{"formula": "cubic Ru3LuC", "sg": "Pm-3m, No. 221", "xc": "DFT (r2SCAN)", "cell length a [Å]": 4.106, "density ρ [g cm⁻³]": 11.76, "mean nearest-neighbour (NN) spacing [Å]": 2.223, "shortest center-to-vertex distance in the Lu coordination polyhedron [Å]": 2.903, "d_max from Lu to its first coordination shell [Å]": 2.903, "experimental value": "a = 4.106 Å (powder)"}
{"formula": "monoclinic ordered Hf0.25Ti0.75O2", "sg": "P2/m, No. 10", "xc": "SCAN", "reciprocal of the direction-averaged inverse hole effective mass [m_0]": 2.264}
{"formula": "Cs3AgS", "sg": "P63/mmc", "xc": "HSE06@PBE", "computed lowest direct band-gap energy E_dir [eV]": 2.388}
{"formula": "GeTiO4", "sg": "P312", "case": "+1% biaxial strain in the (0001) plane, other dimensions held", "xc": "HSEsol", "computed band gap [eV]": 5.6}